Calculated properties

Formula, Space group, System, Theory, Result, measured
CdCsMg, "P-43m, no. 215", -, DFT (r2SCAN), enthalpy of formation 0.23 eV atom⁻¹, -
As2Mg4Mn2Te3, "I-4m2, no. 119", -, DFT (r2SCAN), max. atomic moment 4.11 μB; μ0M 0.00 T; min(E_non-FM) − EFM -385 meV per magnetic atom, -
CuFe, "P4/mmm, no. 123", -, DFT (r2SCAN), crystal density 8.40 g/cm^3; energy above the convex hull of competing phases 130 meV/atom; cohesion energy 4.15 eV atom⁻¹; density of states at the Fermi level 0.54 per eV per atom, -
K10Nb10O45V6, "P-3m1, no. 164", -, r2SCAN+rVV10, crystal density 3.77 g/cm^3; energy above the convex hull of competing phases 37 meV/atom; cohesion energy 6.02 eV atom⁻¹, -
F5PbTl3, "P4/nmm, no. 129", -, r2SCAN+rVV10, enthalpy of formation -2.11 eV atom⁻¹, -
tetragonal MoO6Pr2, "I41/acd, no. 142", -, DFT (r2SCAN), mean atomic volume 14.6 Å³/atom, "MoO6Pr2 (I-4c2): volume 14.28 Å³/atom (295 K, diffraction)"
OV, "Pm-3m, no. 221", "double counting: following, kelvin: 600", PBEsol+DMFT at 600 K, magnetic-ion share of the DMFT DOS at the gap edge where that share is smaller (0 if gapless or if a wide band sets the gap) 0.0 %, -
Ga2NiYb, "Cmcm, no. 63", -, DFT (r2SCAN), crystal density 8.99 g/cm^3; energy above the convex hull of competing phases -12 meV/atom; cohesion energy 3.69 eV atom⁻¹; density of states at the Fermi level 0.91 per eV per atom, -
ILiO4, "P2/c, no. 13", -, DFT (r2SCAN), mean atomic volume 11.2 Å³/atom, ILiO4 (P21/c): volume 14.40 Å³/atom (diffraction)
Er3Li2Rh5, "R-3m, no. 166", -, DFT (r2SCAN), mean atomic volume 16.7 Å³/atom, -
BaLa2CuO5, P4/mbm, -, DFT (r2SCAN), crystal density 6.76 g/cm^3; energy above the convex hull of competing phases -13 meV/atom; cohesion energy 6.00 eV atom⁻¹, -
Hf3Pb, "Pm-3m, no. 221", -, DFT (r2SCAN), net magnetic moment μ 0.00 μB per atom, -